Simulation summary

MS1 run on L21 NbCo2Ga finished: magnetic moment = 0.50 μB per atom; vs measured: saturation moment per atom 0.4475 μB (10 K, magnetization)
r2SCAN run on CuNiAlB2 in Cmmm, superlattice period 1 + 1 finished: density = 5.765 g/cm³, mean distance to the nearest neighbour = 2.004 Å, lattice constant a = 3.012 Å, lattice constant b = 10.51 Å, lattice constant c = 6.219 Å, mean distance from Ni to its 6 nearest neighbours = 2.265 Å